Simulation summary

triclinic Li2Ca4Si4O13 [P-1] by r2SCAN => E_f -3.1 eV atom⁻¹
tetragonal ZrAu2 [I4/mmm] by r2SCAN => atomic volume 19 Å^3/atom
Ca2SiS4 [Pnma] by r2SCAN => shear elastic modulus 21 GPa, elastic modulus 54 GPa
rhombohedral ZrTi4N2 [R-3m] by r2SCAN => ρ 5.29 g/cc, decomposition energy ΔEd (compound minus competing phases) 102 meV/atom, cohesive energy (E_coh) 6.01 eV atom⁻¹, DOS at EF 0.93 per eV per atom
Cd4ZnO5 [R3m], interstitial Li by r2SCAN => partial atomic volume of a single added Li atom 4.2 Å3, Δμ_tot of the cell upon incorporation of a single Li atom 0.00 Bohr magnetons
CuAu [Imma] by r2SCAN => atomic volume 15 Å^3/atom; vs experiment: volume = 14.44 Å³/atom (diffraction)
MgO2 [Pa-3], Li on Mg's site by the study of a defect (r²SCAN, along one configuration coordinate) => FWHM of the defect emission band at 300 K 0.92 eV, defect Huang-Rhys factor S 14.9
tetragonal ScPd15Cu4 [P4/mmm] by r2SCAN => E_f -0.2 eV atom⁻¹
orthorhombic Mg3V2O8 [Cmce] by G₀W₀@r²SCAN, before the exciton => calculated G₀W₀ quasiparticle gap (excitonic effects neglected) 5.87 eV
tetragonal ordered Cd0.2Zn0.8O [I-4m2] by the study of doping limits (r²SCAN, against HSE06's band edges) => upper limit of the Fermi level under n-type doping, measured down from the CBM -1.69 eV, p-type pinning energy relative to the VBM 0.12 eV, minimum of the electron and hole doping limits -1.69 eV
CuB2O4 [I-42d] by r²SCAN+U => ρ 4.00 g/cc, decomposition energy ΔEd (compound minus competing phases) -53 meV/atom; vs experiment: density = 3.859 g/cm³ (tetragonal)
cubic ReCo7Pd24 [Pm-3m], (100) facet by r2SCAN => γ_surf 1.8 J m-2
orthorhombic GaOF [Pmn2_1] by HSE06 => net magnetization 0.0 μ_B/atom
rhombohedral NaMgFe(SO4)3 [R3c] by r²SCAN+U => bulk modulus 84 GPa
Mg2Cd2Te3Se [C2], (101) surface by r²SCAN+rVV10 => ionization energy 5.9 eV
hexagonal YAlO3 [P6_3cm], (21-30) facet by r2SCAN => γ_surf 1.0 J m-2
B20 MnSi [P213], (100) surface, slab: large by RPBE => E_ads(H) from RPBE -0.11 eV, E_ads(S) from RPBE -1.30 eV, DFT-RPBE ΔΔE_ads(H − S) 1.19 eV
sulvanite-type Cu3VTe4 [P-43m] by r²SCAN+rVV10 (remark: without LO-TO splitting) => ω_max(Γ) 294 cm⁻¹
hexagonal CdHf4N3 [P6_3/mmc] by HSE06 => calculated bandgap energy 0.0 eV
hexagonal Mo2Ni3Si [P6_3/mmc], (20-23) facet by r2SCAN => γ_surf 3.0 J m-2
HfTaSi [Fmmm], (011) surface by r2SCAN => E_vac − EF 3.8 eV
CsSb4O6I [P6/mmm], (0001) surface by r²SCAN+rVV10 (remark: about 1.0 eV less on a face of like energy) => depth of the conduction band minimum below the vacuum level in semilocal DFT 3.16 eV, ionisation energy I at the semilocal level 5.93 eV
orthorhombic Bi4O4Se3 [Amm2] by r2SCAN (remark: no self-trapped carrier was found) => EST (electron) 0.00 eV, energy gain from electron self-localization on a metal or metalloid atom 0.00 eV
Cd4ZnTe5 [R3m] by r²SCAN+rVV10 => electron effective mass for density of states calculations 0.10 m_e, hole DOS mass 1.29 m_e, smallest splitting between the lowest and next conduction bands near the conduction band minimum 0.61 eV, m*e along the lightest axis 0.10 m_e, effective electron mass mn* in the direction of largest mass 0.12 m_e, energy separation between the CBM and the opposite-spin conduction band edge 0.00 eV
cubic CoPt7 [Fm-3m], (111) facet by r2SCAN => γ_surf 1.7 J m-2
monoclinic Na3ZnSb3 [C2/m] by r²SCAN+rVV10 => atomic volume 27 Å^3/atom
TaNb3In2C2 [P3m1], (10-10) surface by r²SCAN+rVV10 => γ_surf 2.2 J m-2
triclinic LiCu3W4O16 [P1] by r2SCAN => net magnetization 0.0 μ_B/atom
rhombohedral ScCrO3 [R-3], neutral scandium vacancy by r2SCAN => M_tot(with vacancy) − M_tot(pristine) 2.98 Bohr magnetons
FePt4 [I4/m], (121) surface by r2SCAN (remark: on (121)) => DFT-r2SCAN reaction barrier for H2S dissociation starting from the free molecule and clean surface 0.00 eV
triclinic Y8TcSi7O28 [P1] by HSE06 => calculated bandgap energy 2.5 eV
ZrTiN2 [R-3m], interstitial Ne by r2SCAN => Ne binding energy (one added atom) -7.65 eV, partial atomic volume of a single added Ne atom 17.1 Å3, Δμ_tot of the cell upon incorporation of a single Ne atom 0.00 Bohr magnetons